SnGeO4 (Cmmm), +3% axial strain along [001] at fixed cross-section by HSE06@PBE → computed minimum direct band gap 1.896 eV
AlGaBN3 (P3m1), at p = 4.5 GPa by HSE06@PBE → computed minimum direct band gap 4.739 eV
rutile SnO2, (001) in-plane biaxial strain of -1% by PBE+D3(BJ) → computed minimum direct band gap 0.522 eV; vs expt.: unstrained SnO2 (P42/mnm): band gap 3.6 eV (300 K, optical)
OICl (R-3) by GGA-PBE → computed minimum direct band gap 1.472 eV
willemite-II Si3N4 (I-43d), +1.6% uniaxial strain along [001] by LDA → computed minimum direct band gap 4.031 eV; vs expt.: unstrained Si3N4 (c (cubic), Fd-3m): band gap 4.8 eV
AlGaIn2S6 (P-6m2), at p = 2 GPa by HSE06@PBE → computed minimum direct band gap 1.366 eV
calcite-type AlBO3 by SCAN → computed minimum direct band gap 6.871 eV
cubic Ba2BiTaO6 (Fm-3m), -0.8% biaxial strain in the (001) plane by optB88-vdW → computed minimum direct band gap 2.692 eV; vs expt.: Ba2BiTaO6 (R-3): band gap 3.2 eV (film, 40 nm, optical absorption)
NaBiTe2 (I41/amd), +6.75% shear strain between [110] and [001] by GLLB-SC (remark: doubtful: the cells may differ in a second way, such as a distortion that only some of them made, so their differences needn't come from the stated change) → computed minimum direct band gap 1.390 eV
NbTaLi2O6 (R-3), at p = 12 GPa by GGA-PBE → computed minimum direct band gap 3.101 eV
B2NAs (P-4m2) by rVV10 (remark: doubtful: the gap is so narrow that the bands may be crossed or inverted) → computed minimum direct band gap 0.105 eV
BiFe2AsO6 (R3), AFM stacking of FM (10-11) layers by GGA-PBEsol → computed minimum direct band gap 0.677 eV
tetragonal TiPbO3 by WC → computed minimum direct band gap 2.227 eV
ScGe2TaO6 (Pmm2) by LDA → computed minimum direct band gap 2.905 eV
NbBiSr2O6 (Pmm2) by GGA-PBEsol → computed minimum direct band gap 2.049 eV
ZrSSe (Imma) by GGA-PBE (remark: doubtful: the gap is so narrow that the bands may be crossed or inverted) → computed minimum direct band gap 0.074 eV
In4YN5 (Immm), lattice fixed to that of YSc4N5 by r²SCAN → computed minimum direct band gap 1.038 eV
PtZrSe4, 2D slab by GGA-PBEsol → computed minimum direct band gap 0.924 eV
GaB3N2As2 (Pmm2), at p = 6 GPa by PBE0@PBE → computed minimum direct band gap 2.318 eV
TiSiO4 (P-6m2), -0.5% [11-20] uniaxial strain by B3LYP → computed minimum direct band gap 5.740 eV
4H-SnS2 by LDA → computed minimum direct band gap 1.261 eV; vs expt.: SnS2 (P-3m1): smallest direct gap 2.88 eV (optical measurement)
VTaO5 (Pm), lattice fixed to that of TaNbO5 by HSE06 → computed minimum direct band gap 1.788 eV
ZnPb2SSe2 (I-4m2), lattice fixed to that of Cd2ZnSSe2 by GGA-PBEsol → computed minimum direct band gap 0.174 eV
CdSrBaAs2 (P3m1) by r²SCAN (remark: doubtful: the gap is so narrow that the bands may be crossed or inverted) → computed minimum direct band gap 0.059 eV